Calculated properties

formula  symmetry  system  functional  remark  result  expt.
YCa2CP  P4/mmm, no. 123  -  r2SCAN  -  density of states within about 0.2 eV of the Fermi level 0.113 states/eV per atom  -
MoTi  R-3m, no. 166  at a pressure of 6 GPa  PBE  -  density of states within about 0.2 eV of the Fermi level 1.182 states/eV per atom; mean Fermi velocity 4.345 10⁵ m/s  -
L12 Fe3Ga  Pm-3m  -1.6% uniaxial strain along [001]  LAK  -  density of states within about 0.2 eV of the Fermi level 0.471 states/eV per atom; mean Fermi velocity 4.159 10⁵ m/s; spin polarisation near the Fermi level -25.39 %; largest spin moment on one atom 2.699 μB  unstrained Fe3Ga (Fm-3m): ordered moment 1.7 μB (for Fe)
Co3NiSi4  R3  -  r2SCAN+rVV10  -  density of states within about 0.2 eV of the Fermi level 0.374 states/eV per atom  -
bcc potassium  -  -  BLYP  -  density of states within about 0.2 eV of the Fermi level 0.684 states/eV per atom; mean Fermi velocity 8.765 10⁵ m/s; Poisson's ratio (Hill average) 0.336  Poisson's ratio 0.35 (bcc)
bct Sn  I4/mmm  started as I4/mmm  LDA  -  density of states within about 0.2 eV of the Fermi level 0.519 states/eV per atom; mean Fermi velocity 15.88 10⁵ m/s; shear modulus (Hill average) 12.16 GPa; Young's modulus (Hill average) 34.04 GPa; energy relative to the β-tin structure 67.84 meV/atom; Poisson's ratio (Hill average) 0.400  Sn (I41/amd): shear modulus 18.4 GPa (cast), Young's modulus 55 GPa (298 K), Poisson's ratio 0.33 (293 K, annealed)
In4NPAs2  R3m  -  LAK  -  density of states within about 0.2 eV of the Fermi level 0.076 states/eV per atom  -
MoGeNi  I4mm, no. 107  at the lattice parameters of MoGeSi  PBEsol  -  density of states within about 0.2 eV of the Fermi level 1.086 states/eV per atom; mean Fermi velocity 2.872 10⁵ m/s  -
TiMo2Si6  C222  -  LDA  -  density of states within about 0.2 eV of the Fermi level 0.387 states/eV per atom  -
ZrHf  P-6m2, no. 187  -  PBE  -  density of states within about 0.2 eV of the Fermi level 0.891 states/eV per atom; mean Fermi velocity 3.326 10⁵ m/s  -
AgSbPCl  Amm2, no. 38  -  r2SCAN+rVV10  -  density of states within about 0.2 eV of the Fermi level 0.184 states/eV per atom  -
FeMnW2  P4/mmm, no. 123  -  LAK  -  density of states within about 0.2 eV of the Fermi level 0.597 states/eV per atom; spin polarisation near the Fermi level 52.66 %; largest spin moment on one atom 2.748 μB  -
V3GeN  Cmcm, no. 63  -  PBEsol  -  density of states within about 0.2 eV of the Fermi level 0.764 states/eV per atom  -
Cu3Au-type Rh3Hf  -  -  LDA  -  density of states within about 0.2 eV of the Fermi level 0.863 states/eV per atom; mean Fermi velocity 4.393 10⁵ m/s  -
AlB2P2As  P3m1, no. 156  (10-10) plane strained biaxially by +3%  r2SCAN  -  density of states within about 0.2 eV of the Fermi level 0.115 states/eV per atom; energy relative to the unstrained cell 22.91 meV/atom; mean in-plane stress, positive in tension 7.808 GPa  -
TaMoN2  P4/mmm  -  LDA  doubtful  density of states within about 0.2 eV of the Fermi level 0.548 states/eV per atom; mean Fermi velocity 6.157 10⁵ m/s  -
SnSi2CGe2  P3m1  -  rev-vdW-DF2  -  density of states within about 0.2 eV of the Fermi level 0.271 states/eV per atom  -
Ge3C  P-4m2, no. 115  (110) plane strained biaxially by +1.2%  PBE  -  density of states within about 0.2 eV of the Fermi level 0.078 states/eV per atom  -
GeSSe  P3m1  -  PBE+D3(BJ)  -  density of states within about 0.2 eV of the Fermi level 0.182 states/eV per atom; shear modulus (Hill average) 22.10 GPa; Young's modulus (Hill average) 55.98 GPa; elastic constant C11 127.5 GPa; elastic constant C12 46.29 GPa; elastic constant C13 15.12 GPa  -
delta-tungsten mononitride  P-6m2, no. 187  -0.8% [1-100] uniaxial strain  AM05  -  density of states within about 0.2 eV of the Fermi level 0.514 states/eV per atom; mean Fermi velocity 7.065 10⁵ m/s  -
ThCr2Si2-type Pd2SrSb2  -  -  r2SCAN  -  density of states within about 0.2 eV of the Fermi level 0.364 states/eV per atom  -
Sn2Zn3Pt3  Pmm2, no. 25  -1% [100] uniaxial strain  PBEsol  -  density of states within about 0.2 eV of the Fermi level 0.309 states/eV per atom; energy relative to the unstrained cell 0.230 meV/atom; uniaxial stress, positive in tension -0.450 GPa  -
MgCrPBr  Pmm2  +4.5% shear strain between [010] and [001]  revPBE  -  density of states within about 0.2 eV of the Fermi level 0.405 states/eV per atom; mean Fermi velocity 2.741 10⁵ m/s; spin polarisation near the Fermi level 100 %; largest spin moment on one atom 3.334 μB  -
TiNiSi4  Amm2  at 4 GPa  PBEsol  -  density of states within about 0.2 eV of the Fermi level 0.557 states/eV per atom  -
Mo6TaTi  P4/mmm, no. 123  -  PBE  -  density of states within about 0.2 eV of the Fermi level 0.584 states/eV per atom  -
Ni2SbBr  P-6m2, no. 187  at a pressure of 10 GPa  r2SCAN  -  density of states within about 0.2 eV of the Fermi level 0.436 states/eV per atom; mean Fermi velocity 5.029 10⁵ m/s  -
WSiC2  P63mc, no. 186  -4.5% [0001] uniaxial strain  PBEsol  -  density of states within about 0.2 eV of the Fermi level 0.474 states/eV per atom  -
GeSi3C3Sn  R3m, no. 160  uniaxially strained by +1% along [1-100], zero transverse strain  PBEsol  -  density of states within about 0.2 eV of the Fermi level 0.138 states/eV per atom; energy relative to the unstrained cell 1.138 meV/atom; uniaxial stress, positive in tension 2.659 GPa  -
Pt3TeSe5  P3m1  -  MS2  doubtful: the average over energy may be far from the value at the Fermi level itself, and can even change the other way  density of states within about 0.2 eV of the Fermi level 0.238 states/eV per atom  -
Mo3NbTaTi  Cmm2, no. 35  -  PBEsol  -  density of states within about 0.2 eV of the Fermi level 0.968 states/eV per atom  -
PbCa2BaSe  P4/mmm, no. 123  -  WC  -  density of states within about 0.2 eV of the Fermi level 0.187 states/eV per atom; shear modulus (Hill average) 18.45 GPa; Young's modulus (Hill average) 46.72 GPa; elastic constant C11 81.19 GPa; elastic constant C12 13.91 GPa; elastic constant C13 5.94 GPa  -
ReSnS4  -  two-dimensional structure  r2SCAN  -  density of states within about 0.2 eV of the Fermi level 0.141 states/eV per atom  -